Computed values

rSCAN run on Hg2TlAlCl4 (Cm) finished: theoretical band gap = 1.86 eV
r2SCAN run on nickel tin antimonide Ni4SnSb (P4mm, tetragonal) finished: density of states within about 0.2 eV of the Fermi level = 0.690 states/eV per atom, shear modulus (Hill average) = 50.56 GPa, Young's modulus (Hill average) = 136.1 GPa, elastic constant C11 = 194.7 GPa, elastic constant C12 = 108.2 GPa, elastic constant C13 = 118.7 GPa
HSEsol run on Pd-Pt compound Pd5Pt (P-62m, hexagonal), at the lattice parameters of Pd5Ni finished: theoretical band gap = 0.00 eV
HSE06 run on Eu-Au-Bi compound EuAuBi (P63/mmc, hexagonal), at the lattice parameters of EuCuBi finished: net magnetic moment = 2.33 μB/atom
PBEsol+DMFT run on Ni-Ag compound Ni5Ag3 (Cmmm, orthorhombic) finished: largest lasting moment of a d shell in the paramagnet = 0.450 μB, largest instantaneous moment of a d shell = 1.023 μB, mass enhancement of the quasiparticles = 3.034
HSE06 run on L21 AlCo2Fe, (110) biaxial strain, ε∥ = +2.4%, ε⊥ = 0 finished: net magnetic moment = 1.28 μB/atom; vs experiment: unstrained AlCo2Fe (Fm-3m): saturation moment per atom 1.317 μB
r²SCAN+rVV10 run on Mo-Ir-Co compound Mo3Ir4Co (Cmm2, orthorhombic) finished: formation energy = -0.05 eV/atom
rMS-RPBEl run on MgMnIrPt (F-43m) (remark: not the ground state) finished: theoretical band gap = 0.00 eV
LDA run on FeCu2Pt2Pd4 (Imm2) finished: net magnetic moment = 0.47 μB/atom
LDA run on MnP-type molybdenum monoarsenide finished: theoretical band gap = 0.00 eV
HSE06 run on CdPbF6 (R-3) (remark: doubtful: it includes the strain energy of another functional's geometry) finished: formation energy = -1.92 eV/atom
r2SCAN run on C5Mo2Si2V (P3m1, trigonal) finished: density = 5.175 g/cm³, mean distance to the nearest neighbour = 1.924 Å, lattice constant a = 3.117 Å, lattice constant c = 13.69 Å, mean distance from the V site to its 4 nearest neighbours = 1.940 Å
BLYP run on Ag-Pt-Co-Al compound AgPt2CoAl4 (Cmmm, orthorhombic) (remark: doubtful: it includes the strain energy of another functional's geometry) finished: formation energy = -0.56 eV/atom
PBEsol run on AgO8S2Sc (C2/m, monoclinic) finished: volume = 14.2 Å³/atom
MACE-MPA-0 (machine-learned potential) run on strontium gallium oxide Sr2Ga2O5 (Immm, orthorhombic) finished: volume = 21.5 Å³/atom
MACE-MPA-0 (machine-learned potential) run on ordered Mg0.2Cd0.4Zn0.4O (I-4m2, tetragonal), +0.8% (001) biaxial strain finished: volume = 14.1 Å³/atom